## Mo3 Nb2 Ti1 (space group #65)
DFT-PBEsol results
θD from the mean sound velocity: 326.5 K

## Hg1 I6 Rh1 Tl1 (space group #149)
DFT-PBEsol results
θD from the mean sound velocity: 89.76 K

## RaAu2Cl6 (space group Immm)
DFT (r2SCAN) results
θD from the mean sound velocity: 126.1 K

## Ge1 O12 Se4 Si1 (space group #2)
SevenNet-l3i5 (machine-learned potential) results
θD from the mean sound velocity: 344.4 K

## Ge1 Pt1 Ru1 Si1 (space group #26)
DFT-PBEsol results
θD from the mean sound velocity: 389.4 K

## Ag1 Sc1 Y2 (space group #99)
DFT-PBEsol results
θD from the mean sound velocity: 234.1 K

## Ba2 I1 N1 (space group #166)
SG4 results
θD from the mean sound velocity: 187.6 K

## S1 Sc1 (space group #187)
DFT-PBEsol results
θD from the mean sound velocity: 545.2 K

## Co2 Ni1 Ta2 V1 (space group #12)
DFT-PBEsol results
θD from the mean sound velocity: 447.1 K

## As3 B7 P2 Sb2 (space group #160)
DFT-PBEsol results
θD from the mean sound velocity: 649.5 K

## C1 In1 O1 Y1 (space group #166)
DFT-PBEsol results
θD from the mean sound velocity: 457.5 K

## Cl6 Cs1 Ir1 Na1 Rb1 (space group #216)
MACE-MPA-0+D3(BJ) (machine-learned potential) results
θD from the mean sound velocity: 212.5 K

## MnZn4 (space group Im-3m)
PET-OMat-S (machine-learned potential) results
remark: not the ground state
θD from the mean sound velocity: 244.4 K

## Sn2Pt2S2Te5Se (space group Cm)
DFT-PBEsol results
θD from the mean sound velocity: 188.5 K

## O8 P2 Sr1 Zr1 (space group #147)
DFT-PBEsol results
θD from the mean sound velocity: 459.7 K

## Co4AsP3SeS3 (space group R3)
PBE0-1/3 results
θD from the mean sound velocity: 657.4 K

## alpha-BiB₃O₆
DFT-PBEsol results
θD from the mean sound velocity: 338.1 K

## Mg2 Pt3 Zn3 (space group #38)
DFT-PBEsol results
θD from the mean sound velocity: 312.1 K

## Cs3 H1 I1 Rb1 Te1 (space group #107)
PET-MAD-S 1.6+D3(BJ) (machine-learned potential) results
θD from the mean sound velocity: 119.1 K

## I1 Mg1 O6 Tl1 (space group #149)
DFT (LDA) results
θD from the mean sound velocity: 409.4 K

## Mg1 Se1 (space group #59)
DFT (r2SCAN) results
θD from the mean sound velocity: 229.1 K

## InAlPb2 (space group P4/mmm)
DFT-PBEsol results
θD from the mean sound velocity: 123.7 K

## Al1 B2 Fe1 O6 (space group #148)
HISS results
remark: not the ground state
θD from the mean sound velocity: 940.6 K

## As1 Nb3 P3 Ta1 (space group #25)
DFT-PBEsol results
θD from the mean sound velocity: 492.6 K

## Ga2O3 (space group Pnnm)
DFT-PBEsol results
θD from the mean sound velocity: 313.9 K
experiment: Ga2O3 (C2/m): Debye temperature = 562 K (single crystal, from elastic constants measured by resonant ultrasound spectroscopy)

## Ag1 Li1 Mg1 Se3 Si1 Te1 (space group #1)
DFT-PBEsol results
θD from the mean sound velocity: 205.0 K

## Cd2 Mg1 S4 Zn1 (space group #6)
PBE0-1/3 results
θD from the mean sound velocity: 278.5 K

## Ba1 Cu2 (space group #191)
DFT (r2SCAN) results
θD from the mean sound velocity: 208.8 K

## Hf1 Mo1 Rh1 Zr1 (space group #99)
DFT-PBEsol results
θD from the mean sound velocity: 295.1 K

## As2 La3 O1 (space group #71)
hybrid DFT (HSE06) results
θD from the mean sound velocity: 286.0 K

## MgZnSn2Se3Te (space group Cm)
MACE-MPA-0 (machine-learned potential) results
θD from the mean sound velocity: 169.7 K

## Al2 Ga1 In1 Sb4 (space group #38)
PET-OMat-S (machine-learned potential) results
θD from the mean sound velocity: 236.4 K